Simulation summary

## ordered Ge0.75Sn0.25 in #164, biaxially strained by +0.8% in the (0001) plane
r²SCAN results
volume: 26.1 Å³ per atom

## NiCoS2 in #164
MACE-MPA-0 (machine-learned potential) results
volume: 13.1 Å³ per atom

## B2 IrAl
PBE results
volume: 13.7 Å³ per atom

## tetragonal magnesium difluoride
PET-MAD-S 1.6+D3(BJ) (machine-learned potential) results
volume: 10.7 Å³ per atom
experimental value: volume = 10.88 Å³/atom (diffraction)

## Cs2SnSe3 in #12
MACE-MPA-0+D3(BJ) (machine-learned potential) results
volume: 39.2 Å³ per atom
experimental value: volume = 41.20 Å³/atom (diffraction)

## SrPbTiSnO6 in Pmm2, +1.5% biaxial strain in the (001) plane
LDA results
volume: 12.7 Å³ per atom

## Mo3ReS8 in #44, [100] axis strained uniaxially by -0.75%
rev-vdW-DF2 results
volume: 17.9 Å³ per atom

## Rb2TaNbO6 in #25, at 5 GPa
PBE results
volume: 13.3 Å³ per atom

## indium zinc sulfide (ZnIn2S4) in #42
PET-OMat-S (machine-learned potential) results
volume: 25.0 Å³ per atom
experimental value: ZnIn2S4 (R3m): volume = 22.90 Å³/atom (diffraction)

## Sb2WO6 in Aea2
MACE-MPA-0+D3(BJ) (machine-learned potential) results
remark: doubtful: it relaxed to a cell whose proportions differ from the given one's by over 8%
volume: 14.2 Å³ per atom
experimental value: Sb2WO6 (P-1): volume = 14.04 Å³/atom (295 K, diffraction)

## ordered In1.5Ga0.5S3 in #146, biaxially strained by -1.5% in the (0001) plane
revTPSS results
volume: 21.0 Å³ per atom

## Sr2GaVO6 in #225
PBE results
volume: 11.9 Å³ per atom

## BiNbSi2 in #186
r2SCAN+D3(BJ)-ATM results
volume: 26.5 Å³ per atom

## BiSbTe3 in C2/m
LDA results
volume: 31.4 Å³ per atom

## ordered Ga0.75Al0.25Sb in #156
r²SCAN results
volume: 29.0 Å³ per atom

## NaAgHgTe2 in #115
PBEsol results
volume: 29.5 Å³ per atom

## FeRhNi2 in #225
PBE results
remark: doubtful: a missing or small moment may come from starting with too little spin, or none
volume: 11.7 Å³ per atom

## ordered Si0.5Sn0.5 in #186
PBE results
volume: 27.9 Å³ per atom

## WRuIr2 in #25, [001] axis strained uniaxially by +1%
CHGNet 0.3.0 (machine-learned potential) results
volume: 14.7 Å³ per atom

## sperrylite (platinum diarsenide)
r²SCAN results
volume: 18.1 Å³ per atom
experimental value: volume = 17.70 Å³/atom (diffraction)

## CoPdSi2 in #4, biaxially strained by -0.5% in the (001) plane
PBE results
volume: 12.5 Å³ per atom

## PtNi in P4/nmm
PBE results
volume: 13.4 Å³ per atom

## lithium orthothiophosphate (Li3PS4) in #121
PBE results
volume: 20.0 Å³ per atom

## C in Ia-3, -1.2% biaxial strain in the (110) plane
r²SCAN results
volume: 5.5 Å³ per atom
experimental value: unstrained C (Fd-3m): volume = 5.67 Å³/atom (diffraction)